Simulation summary

HfO$_{2}$ (hafnium dioxide) [P4$_{2}$/nmc] (+0.5% biaxial strain in the (001) plane) was studied in DFT-PBEsol, where its lattice constant a equals 3.570 Å, its lattice constant c equals 5.121 Å, its density equals 10.71 g/cm³, its mean distance to the nearest neighbour equals 2.062 Å, its shortest distance from Hf to its first shell of neighbours equals 2.062 Å and its longest distance from Hf to its first shell of neighbours equals 2.062 Å. Experimentally, unstrained HfO2 (phase not stated) has a density of 10.2 g/cm³.

Mn$_{3}$IrN [Pm$\bar{3}$m] (+0.5% biaxial strain in the (001) plane) was studied in SevenNet-0 (machine-learned potential), where its volume equals 11.9 Å³ per atom. When unstrained Mn3IrN (Pm-3m) is measured, the volume is 11.98 Å³/atom (diffraction).

Within DFT (LDA), corundum-type titanium sesquioxide (+1% uniaxial strain along [11-20], other dimensions held) (remark: doubtful) is found to have a density of states within about 0.2 eV of the Fermi level of 0.425 states/eV per atom.

Within rev-vdW-DF2, MoVP$_{2}$I$_{2}$ [P$\bar{6}$m2] (at 1 GPa) is found to have a lattice constant a of 3.628 Å, a lattice constant c of 12.17 Å, a density of 5.538 g/cm³, a mean distance to the nearest neighbour of 2.544 Å, a shortest distance from P to its first shell of neighbours of 2.243 Å and a longest distance from P to its first shell of neighbours of 2.376 Å.

Within SevenNet-l3i5 (machine-learned potential), ordered Zr$_{0.4}$Ti$_{0.6}$N [C2/m] is found to have a lowest optical phonon at the zone centre (negative if imaginary) of 139.8 cm⁻¹.

Within optB88-vdW, HfSiCSn [P3m1] (remark: doubtful: it includes the strain energy of another functional's geometry) is found to have a formation energy of 0.39 eV per atom.

ordered Si$_{0.625}$Ge$_{0.375}$ [P$\bar{4}$3m] was studied in DFT-PBE, where its volume equals 21.7 Å³ per atom.

Within DFT-PBE, ordered ZnTe$_{0.75}$Se$_{0.25}$ [Pm$\bar{3}$m] is found to have a volume of 22.9 Å³ per atom.

Within DFT-PBE, Zr$_{2}$Ti$_{2}$VN$_{5}$ [R$\bar{3}$m] (+0.8% biaxial strain in the (0001) plane) is found to have a density of states within about 0.2 eV of the Fermi level of 0.509 states/eV per atom, an energy relative to the unstrained cell of 2.134 meV/atom and a mean in-plane stress, positive in tension of 3.560 GPa.

Within PBEsol+SOC, Ta$_{3}$WC$_{4}$ [C2/m] is found to have a density of states within about 0.2 eV of the Fermi level of 0.329 states/eV per atom.

wolframite nickel(II) tungstate (spins ferromagnetic) was studied in B3LYP, where its calculated band gap equals 3.29 eV. Measurements on NiWO4 (wolframite, P2/c) find a band gap of 2.97 eV.

PbGe$_{2}$Te$_{2}$Se [P1] was studied in DFT (LDA) (remark: doubtful: it includes the strain energy of another functional's geometry), where its formation energy equals -0.20 eV per atom.

Ta3Si5 [P4/mmm] (on the lattice of Ta3Ge5) was studied in DFT-r2SCAN, where its density of states within about 0.2 eV of the Fermi level equals 0.743 states/eV per atom.

Within DFT-r2SCAN, ZrTaWSi6 [P2] is found to have a density of 7.851 g/cm³, a mean distance to the nearest neighbour of 2.559 Å, a lattice constant a of 4.781 Å, a lattice constant b of 6.588 Å, a lattice constant c of 4.807 Å and a β of the conventional cell of 119.3 °.

Within PBE+D3(BJ), 2H-copper indium oxide (-3% biaxial strain in the (0001) plane) is found to have a lowest optical phonon at the zone centre (negative if imaginary) of 26.09 cm⁻¹.

CoCu [C2/m] (C2/m order) was studied in DFT-PBE, where its density of states within about 0.4 eV of the Fermi level equals 0.952 states/eV per atom, its spin polarisation near the Fermi level equals -63.86 %, its largest spin moment on one atom equals 1.620 μB and its energy relative to the Cm order equals -8.570 meV/atom.

ordered Ga$_{0.5}$Al$_{0.5}$Sb [P$\bar{4}$m2] was studied in RPBE, where its lowest optical phonon at the zone centre (negative if imaginary) equals 61.29 cm⁻¹.

Within PBE+U, Mg$_{2}$VP$_{2}$O$_{9}$ [I4cm] is found to have a lattice constant a of 9.021 Å and a lattice constant c of 9.182 Å.

Within DFT-PBE, NaMgSb [P4/nmm] (-2.4% biaxial strain in the (001) plane) is found to have a lattice constant a of 4.546 Å, a lattice constant c of 7.803 Å, a density of 3.482 g/cm³, a mean distance to the nearest neighbour of 3.003 Å, a shortest distance from Mg to its first shell of neighbours of 2.895 Å and a longest distance from Mg to its first shell of neighbours of 3.600 Å. Measurements on unstrained NaMgSb (P4/nmm) find a = 4.653 Å.

Within PBE+D3(BJ)+SOC, ordered In$_{0.5}$Ga$_{0.5}$N [Pmc2$_{1}$] (remark: doubtful: it includes the strain energy of another functional's geometry) is found to have a formation energy of -0.37 eV per atom.

Within DFT-PBE, TaNb$_{3}$Mo$_{2}$C$_{3}$ [P3m1] is found to have a density of states within about 0.2 eV of the Fermi level of 0.405 states/eV per atom.

Within DFT-PBEsol, YBiAl$_{2}$O$_{6}$ [I$\bar{4}$2m] is found to have a formation energy of -2.93 eV per atom.

Within rev-vdW-DF2, W4Se7Te [Pm] (+0.8% biaxial strain in the (001) plane) is found to have a calculated smallest direct gap of 1.164 eV.

Within PET-OMat-S (machine-learned potential), NbW$_{2}$ [P$\bar{3}$m1] is found to have a volume of 16.8 Å³ per atom.